Computed values

According to LDA, Pt3Se8 [R-3] has an electronic DOS in a window of about ±0.4 eV centered on the Fermi energy of 0.497 states/eV per atom. At the AM05 level, Mg6NiPtPd4 [I4/mmm] (-1.6% uniaxial strain along [001]) shows an electronic DOS in a window of about ±0.4 eV centered on the Fermi energy of 0.330 states/eV per atom. At the r2SCAN level, HfTiFe10 [C2/m] (remark: doubtful) shows an electronic DOS in a window of about ±0.4 eV centered on the Fermi energy of 0.731 states/eV per atom, a spin polarization P close to the Fermi level of -49.39 %, a frequency of the highest optical mode at Γ in the computed cell of 297.5 1/cm, a highest spin magnetic moment among all atomic sites of 2.701 μ_B and a ΔE_mix vs. Cmmm TiFe5 and Cmmm HfFe5 of 6.241 meV/atom. According to r2SCAN, In5GaN4As2 [P1] has an electronic DOS in a window of about ±0.4 eV centered on the Fermi energy of 0.075 states/eV per atom, a frequency of the highest optical mode at Γ in the computed cell of 553.1 1/cm and a ΔE_mix vs. Imm2 In3N2As and Imm2 Ga3N2As of 16.22 meV/atom. According to r2SCAN, SnC7Si4 [P1] has an electronic DOS in a window of about ±0.4 eV centered on the Fermi energy of 0.099 states/eV per atom. According to r2SCAN, Zr6In3CAs2 [Cm] has an electronic DOS in a window of about ±0.4 eV centered on the Fermi energy of 0.463 states/eV per atom, a frequency of the highest optical mode at Γ in the computed cell of 500.7 1/cm and a ΔE_mix vs. R3m Zr2InAs and R3m Zr2InC of 43.43 meV/atom. At the PBEsol level, Zr6Ni2ON [C2/m] shows an electronic DOS in a window of about ±0.4 eV centered on the Fermi energy of 0.617 states/eV per atom, a polycrystalline shear modulus in the Voigt-Reuss-Hill approximation of 81.65 GPa, a VRH-averaged elastic modulus E of 210.7 GPa, a frequency of the highest optical mode at Γ in the computed cell of 513.4 1/cm, a ΔE_mix vs. Cmcm Zr3NiO and Cmcm Zr3NiN of -5.128 meV/atom and a Hill-averaged Poisson ratio of 0.290. According to LDA (VWN), L10 ZnPt has an electronic DOS in a window of about ±0.4 eV centered on the Fermi energy of 0.214 states/eV per atom. According to r2SCAN, NiPtPd8Bi2 [C2/m] (at 3 GPa) has an electronic DOS in a window of about ±0.4 eV centered on the Fermi energy of 0.803 states/eV per atom. According to TM, HfInN2 [P4/mmm] has an electronic DOS in a window of about ±0.4 eV centered on the Fermi energy of 0.279 states/eV per atom and a ΔE_mix vs. Fm-3m HfN and Fm-3m InN of 198.2 meV/atom. At the HSE06 level, Al [R-3m] shows an electronic DOS in a window of about ±0.4 eV centered on the Fermi energy of 0.320 states/eV per atom and a frequency of the highest optical mode at Γ in the computed cell of 292.2 1/cm. According to LDA, MoPd3 [P63/mmc] has an electronic DOS in a window of about ±0.4 eV centered on the Fermi energy of 0.952 states/eV per atom. According to HSE06, SrAg3AlGa [P63/mmc] (remark: doubtful) has an electronic DOS in a window of about ±0.4 eV centered on the Fermi energy of 0.367 states/eV per atom. According to PBEsol, V4Mn5Os [Cmmm] has an electronic DOS in a window of about ±0.4 eV centered on the Fermi energy of 1.091 states/eV per atom, a spin polarization P close to the Fermi level of 16.60 %, a polycrystalline shear modulus in the Voigt-Reuss-Hill approximation of 119.3 GPa, a VRH-averaged elastic modulus E of 310.9 GPa, a frequency of the highest optical mode at Γ in the computed cell of 326.3 1/cm and a highest spin magnetic moment among all atomic sites of 0.633 μ_B. At the r²SCAN+rVV10 level, Y2AgF8 [C2/m] shows an electronic DOS in a window of about ±0.4 eV centered on the Fermi energy of 0.229 states/eV per atom. At the r²SCAN+SOC level, body-centered cubic Ta shows an electronic DOS in a window of about ±0.4 eV centered on the Fermi energy of 1.318 states/eV per atom, a direction-averaged ωp of 8.712 eV and a direction-averaged ρλ of 4.346 10⁻¹⁶ Ω m². In the lab, Ta (Im-3m) shows a plasma energy of 7.2 eV (295 K, Drude fit). According to LDA, Sc6AlGaSi4 [C2/m] (-0.8% equibiaxial strain in (001)) has an electronic DOS in a window of about ±0.4 eV centered on the Fermi energy of 0.571 states/eV per atom. According to r²SCAN-L, Co2NbSi2 [Fmmm] has an electronic DOS in a window of about ±0.4 eV centered on the Fermi energy of 0.573 states/eV per atom. At the LDA level, V3Re [Cmmm] shows an electronic DOS in a window of about ±0.4 eV centered on the Fermi energy of 0.872 states/eV per atom. At the HSE06 level, Ti2CoRuPt2Al2 [C222] shows an electronic DOS in a window of about ±0.4 eV centered on the Fermi energy of 0.213 states/eV per atom, a spin polarization P close to the Fermi level of 16.13 %, a polycrystalline shear modulus in the Voigt-Reuss-Hill approximation of 105.9 GPa, a VRH-averaged elastic modulus E of 270.9 GPa, a frequency of the highest optical mode at Γ in the computed cell of 380.6 1/cm and a highest spin magnetic moment among all atomic sites of 1.871 μ_B. According to rev-vdW-DF2, ZrTe2Cl2 [C2/m] has an electronic DOS in a window of about ±0.4 eV centered on the Fermi energy of 0.204 states/eV per atom. At the HSE06+D3(BJ) level, Zr3PtSe8 [P-3m1] (at a pressure of 3 GPa) shows an electronic DOS in a window of about ±0.4 eV centered on the Fermi energy of 0.116 states/eV per atom. According to BEEF-vdW, Ti2Bi5Se12 [C2/m] has an electronic DOS in a window of about ±0.4 eV centered on the Fermi energy of 0.412 states/eV per atom. At the LDA level, La2LuZr3Ga4 [C222] shows an electronic DOS in a window of about ±0.4 eV centered on the Fermi energy of 1.092 states/eV per atom. At the AM05 level, PbWO3 [Pm-3m] shows an electronic DOS in a window of about ±0.4 eV centered on the Fermi energy of 0.404 states/eV per atom. At the rMS-RPBEl level, L10 PdCu [P4/mmm] (remark: doubtful) shows an electronic DOS in a window of about ±0.4 eV centered on the Fermi energy of 1.116 states/eV per atom. According to r2SCAN, Ca2EuZn2Ga [I4/mmm] has an electronic DOS in a window of about ±0.4 eV centered on the Fermi energy of 1.119 states/eV per atom, a spin polarization P close to the Fermi level of 50.00 %, a polycrystalline shear modulus in the Voigt-Reuss-Hill approximation of 26.06 GPa, a VRH-averaged elastic modulus E of 63.77 GPa, a frequency of the highest optical mode at Γ in the computed cell of 189.0 1/cm and a highest spin magnetic moment among all atomic sites of 6.856 μ_B. At the HSE06 level, PtAg2Au [P4/mmm] shows an electronic DOS in a window of about ±0.4 eV centered on the Fermi energy of 0.257 states/eV per atom and a frequency of the highest optical mode at Γ in the computed cell of 179.2 1/cm. According to LDA, Sn2TeS2 [C2/m] has an electronic DOS in a window of about ±0.4 eV centered on the Fermi energy of 0.376 states/eV per atom and a frequency of the highest optical mode at Γ in the computed cell of 254.2 1/cm. At the HSE06 level, HfMoGe [Pnma] (+1.5% biaxial strain in the (100) plane) shows an electronic DOS in a window of about ±0.4 eV centered on the Fermi energy of 0.331 states/eV per atom, a strain energy of 7.345 meV/atom and an average in-plane normal stress (+ tensile, − compressive) of 4.604 GPa. According to LDA, La2MnCoSi6 [Amm2] has an electronic DOS in a window of about ±0.4 eV centered on the Fermi energy of 0.437 states/eV per atom. According to HSE06, Sr4NiPtCu2P4 [Imm2] (-1% biaxial strain in the (001) plane) has an electronic DOS in a window of about ±0.4 eV centered on the Fermi energy of 0.196 states/eV per atom, a strain energy of 1.658 meV/atom and an average in-plane normal stress (+ tensile, − compressive) of -1.473 GPa.